Calculated properties

## Ru5Rh (P-6m2), (11-20) surface, 4.0 Å film
DFT-PBEsol results
density of states N(E) averaged over approximately EF ± 0.2 eV: 1.624 states/eV per atom

## Pt3Cu (R-3m, #166)
DFT-r2SCAN results
density of states N(E) averaged over approximately EF ± 0.2 eV: 1.119 states/eV per atom
avg. Fermi velocity vF: 4.291 10⁵ m/s

## MnGaB(1 0 0) surface (Cmmm, #65), thickness t = 8.4 Å
DFT-r2SCAN results
density of states N(E) averaged over approximately EF ± 0.2 eV: 0.353 states/eV per atom
DOS spin polarization near EF: 8.97 %
largest atomic spin magnetic moment: 3.004 Bohr magnetons

## Ti2NbMo3(0 1 0) surface (Amm2, #38), thickness t = 4.4 Å
DFT-r2SCAN results
remark: doubtful
density of states N(E) averaged over approximately EF ± 0.2 eV: 1.288 states/eV per atom

## LiTiFePt(1 1 0) surface (F-43m, #216), thickness t = 4.2 Å
r2SCAN+rVV10 results
remark: doubtful
density of states N(E) averaged over approximately EF ± 0.2 eV: 0.619 states/eV per atom
DOS spin polarization near EF: -45.87 %
largest atomic spin magnetic moment: 2.891 Bohr magnetons

## La6InSn2(10-10) surface (P-62m, #189), thickness t = 15.0 Å
DFT-PBEsol results
density of states N(E) averaged over approximately EF ± 0.2 eV: 1.540 states/eV per atom

## CoNiAl6(11-20) surface (R3m, #160), thickness t = 6.9 Å
DFT-PBEsol results
density of states N(E) averaged over approximately EF ± 0.2 eV: 0.690 states/eV per atom
DOS spin polarization near EF: -26.84 %
largest atomic spin magnetic moment: 1.546 Bohr magnetons

## Zr6C3N2 (C2/m), (110) surface, 14.1 Å film
DFT-r2SCAN results
density of states N(E) averaged over approximately EF ± 0.2 eV: 0.399 states/eV per atom

## SrMnSb2 (P4/nmm, #129)
BLYP results
remark: not the ground state
density of states N(E) averaged over approximately EF ± 0.2 eV: 0.690 states/eV per atom
DOS spin polarization near EF: -5.95 %
largest atomic spin magnetic moment: 3.522 Bohr magnetons
experimental value: SrMnSb2 (orthorhombic Pnma): ordered moment = 3.8 μB (for Mn, neutron diffraction)

## ScNi2Cu4 (I4/mmm, #139)
DFT-r2SCAN results
density of states N(E) averaged over approximately EF ± 0.2 eV: 0.528 states/eV per atom

## Zr4VN4(1 0 1) surface (I4/m, #87), thickness t = 7.6 Å
DFT-r2SCAN results
density of states N(E) averaged over approximately EF ± 0.2 eV: 0.706 states/eV per atom

## YbAuSb (P63mc, #186)
DFT-HSE06 results
density of states N(E) averaged over approximately EF ± 0.2 eV: 0.053 states/eV per atom

## Pd8CuIn2, slab model of the (100) surface, slab thickness of about 13 Å, surface indexed in the ordered cell
SG4 results
density of states N(E) averaged over approximately EF ± 0.2 eV: 0.604 states/eV per atom

## BaMg2AuSi (I4mm)
DFT-HSE06 results
density of states N(E) averaged over approximately EF ± 0.2 eV: 0.339 states/eV per atom

## TaMoSi(10-10) surface (P-62m, #189), thickness t = 6.0 Å
rev-vdW-DF2 results
density of states N(E) averaged over approximately EF ± 0.2 eV: 0.648 states/eV per atom

## MgZrNi2(0 1 0) surface (Amm2, #38), thickness t = 10.1 Å
DFT-HSE06 results
density of states N(E) averaged over approximately EF ± 0.2 eV: 0.517 states/eV per atom

## Sr3PdCu(0 1 0) surface (P21/m, #11), thickness t = 8.3 Å
DFT-HSE06 results
density of states N(E) averaged over approximately EF ± 0.2 eV: 0.471 states/eV per atom

## Ru2Co3Ni2(11-20) surface (R3m, #160), thickness t = 5.1 Å
DFT-PBEsol results
density of states N(E) averaged over approximately EF ± 0.2 eV: 1.584 states/eV per atom
DOS spin polarization near EF: -28.23 %
largest atomic spin magnetic moment: 1.777 Bohr magnetons

## Hf5RhSb2(1 0 0) surface (I4/mcm, #140), thickness t = 10.9 Å
DFT-r2SCAN results
density of states N(E) averaged over approximately EF ± 0.2 eV: 0.901 states/eV per atom

## MnPt7Si2(1 0 0) surface (I4/mmm, #139), thickness t = 3.9 Å
HSE12s results
remark: not the ground state
density of states N(E) averaged over approximately EF ± 0.2 eV: 0.286 states/eV per atom
DOS spin polarization near EF: -8.95 %
largest atomic spin magnetic moment: 4.560 Bohr magnetons

## RhPt5Pd4 (P4/mmm), (110) surface, 3.9 Å film
vdW-DF-C09 results
density of states N(E) averaged over approximately EF ± 0.2 eV: 1.775 states/eV per atom

## Mn2Hg5, slab model of the (100) surface, ca. 10 Å thick, outermost mercury exchanged for cadmium
DFT-PBEsol results
density of states N(E) averaged over approximately EF ± 0.2 eV: 0.647 states/eV per atom
DOS spin polarization near EF: -44.48 %
largest atomic spin magnetic moment: 3.929 Bohr magnetons

## TiRhGe, slab model of the (11-20) surface, slab thickness of about 9 Å, surface indexed in the ordered cell
BEEF-vdW results
density of states N(E) averaged over approximately EF ± 0.2 eV: 0.837 states/eV per atom

## Ti2Mo6Al(1 1 0) surface (C2/m, #12), thickness t = 8.3 Å
DFT (LDA) results
density of states N(E) averaged over approximately EF ± 0.2 eV: 1.032 states/eV per atom